LiVO(PO4)·2H2O (Cmce): theory against experiment

Volume. Calculations give 9.15 Å³/atom with r2SCAN+U. Measurements give 9.20 Å³/atom (223 K, diffraction).